rVV10 run on AlB2N3 (space group Fmm2) finished: harmonic average of the effective mass of holes over crystal directions = 1.156 m₀
PBEsol+U run on α-FeHO2, +3% (010) biaxial strain finished: harmonic average of the effective mass of holes over crystal directions = 1.425 m₀, maximum local spin moment = 4.166 μ_B [measured: FeHO2 (Pnma): ordered moment 4.45 μB (for Fe, at 15 K, by neutron diffraction, on a powder)]